crystal & space group & case & functional & remark & result & lab value \\
\hline
FePd13 & C2/m & (010) surface & r2SCAN & - & WF 4.71 eV & - \\
zincochromite (ZnCr$_2$O$_4$) & - & - & r2SCAN+U & - & shear modulus 79 GPa; elastic modulus 209 GPa & - \\
Cs$_2$CaI$_4$ & I4/mmm & - & r2SCAN & - & ρ 3.73 g/cc; energy above the convex hull of competing phases 16 meV/atom; E$_{coh}$ per atom 3.04 eV/atom & - \\
MoTeO$_6$ & P2$_1$ & - & r2SCAN+U & - & volume per atom 12.1 Å³/atom & - \\
L21 Co$_2$HfGa & - & - & r2SCAN & - & bulk modulus K 164 GPa & - \\
RbLa$_2$Te$_3$ & P6$_3$/mmc & - & r2SCAN+rVV10 & - & bulk modulus K 35 GPa & - \\
monoclinic Ba$_2$TiO$_4$ & - & - & r2SCAN+rVV10 & - & ρ 5.25 g/cc; energy above the convex hull of competing phases 9 meV/atom; E$_{coh}$ per atom 6.31 eV/atom & density 5.3 g/cm³ (pycnometric) \\
(211)-oriented NaBaGeTaO$_6$ surface & F$\bar{4}$3m & - & r2SCAN & may be polar & surface energy 1.71 J/m2 & - \\
LaGd$_5$Al$_6$O$_{18}$ & P321 & - & r2SCAN & the magnetic order is undecided & largest site-resolved magnetic moment 6.87 μ_B; saturation magnetic polarisation J$_s$ 0.26 T; ferromagnetic stabilization energy relative to the lowest competing magnetic order -2 meV per magnetic atom & - \\
RbZn$_2$VMoO$_8$ & P$\bar{1}$ & - & r2SCAN & - & magnetic moment 0.00 Bohr magnetons per atom & - \\
Pd$_2$GeP & Pmc2$_1$ & - & r2SCAN & - & volume per atom 15.8 Å³/atom & - \\
Hf$_3$Ge & I$\bar{4}$ & - & PBEsol & - & formation energy -0.51 eV/atom & - \\
CuInSi$_2$O$_6$ & C2/c & - & r2SCAN & - & magnetic moment 0.00 Bohr magnetons per atom & - \\
(311)-oriented Sc$_2$OsGa surface & Fm$\bar{3}$m & - & r2SCAN & - & WF 3.61 eV & - \\
Ti17Ir18Sn & P4/mmm & - & r2SCAN & - & volume per atom 15.0 Å³/atom & - \\
K$_2$Sn$_2$O$_3$ & I2$_1$3 & - & the study of doping limits (r2SCAN+rVV10, against HSE06's band edges) & - & lowest Fermi level attainable by p-type doping, referenced to the VBM -1.18 eV; E$_{CBM}$ − E$_{pin}$ for n-type doping 0.13 eV & - \\
Na$_2$LiSb & P6$_3$/mmc & - & r2SCAN+rVV10 & - & bulk modulus K 25 GPa & - \\
CuZrTaS5 & Cmc21 & - & r2SCAN & - & ρ 4.57 g/cc; energy above the convex hull of competing phases 41 meV/atom; E$_{coh}$ per atom 5.24 eV/atom & - \\
Hf$_8$Cd$_2$Al$_2$N$_5$ & R3m & - & r2SCAN & - & shear modulus 101 GPa; elastic modulus 251 GPa & - \\
Sc2ON & I41/amd & - & PBEsol & - & volume per atom 10.9 Å³/atom & - \\
ordered NaGa$_{0.5}$Al$_{0.5}$S$_2$ & I$\bar{4}$2m & - & r2SCAN & - & magnetic moment 0.00 Bohr magnetons per atom & - \\
Bi$_4$ThO$_{12}$ & P$\bar{3}$1m & - & r2SCAN+rVV10 & - & ρ 7.99 g/cc; energy above the convex hull of competing phases 263 meV/atom; E$_{coh}$ per atom 4.31 eV/atom & - \\
Sc$_6$Ni$_{15}$Si$_7$ & R3m & - & r2SCAN & the magnetic order is undecided & largest site-resolved magnetic moment 0.03 μ_B; saturation magnetic polarisation J$_s$ 0.02 T; absolute value of the spin polarization at E$_F$ 5 %; ferromagnetic stabilization energy relative to the lowest competing magnetic order 3 meV per magnetic atom & - \\
Lu$_2$CuO$_4$ & I4/mmm & - & r2SCAN+U & - & ρ 9.65 g/cc; energy above the convex hull of competing phases 84 meV/atom & - \\
(As$_4$S$_5$)(S$_8$)$_3$ & P1 & - & r2SCAN+rVV10 & - & ρ 2.25 g/cc; energy above the convex hull of competing phases 36 meV/atom; E$_{coh}$ per atom 3.09 eV/atom & - \\
ordered TlIn$_{0.75}$Al$_{0.25}$S$_2$ & P4/nbm & - & r2SCAN+rVV10 & - & ρ 6.04 g/cc; energy above the convex hull of competing phases 35 meV/atom; E$_{coh}$ per atom 3.62 eV/atom & - \\
TlGaTe$_2$ & C2/c & - & HSE06 & - & calculated energy band gap 0.91 eV & TlGaTe2 (I4/mcm): band gap 0.84 eV (thermal gap from electrical transport) \\
Ta$_2$CSe & P4/nmm & - & r2SCAN & - & magnetic moment 0.00 Bohr magnetons per atom & - \\
(11$\bar{2}$1)-oriented NiIr$_2$O$_6$ surface & P321 & - & r2SCAN & - & r²SCAN adsorption energy of H -1.83 eV; r²SCAN adsorption energy of O 1.68 eV; difference in adsorption energies (H minus O) at the r²SCAN level -3.50 eV & - \\
(10$\bar{1}$7)-oriented CsPaP$_2$ surface & R$\bar{3}$m & - & r2SCAN+rVV10 & - & surface energy 0.65 J/m2 & - \\
CaGaAlSi & Cmcm & - & r2SCAN & - & formation energy -0.39 eV/atom & - \\
Al2Si34C35O & Amm2 & - & r2SCAN & - & bulk modulus K 223 GPa & - \\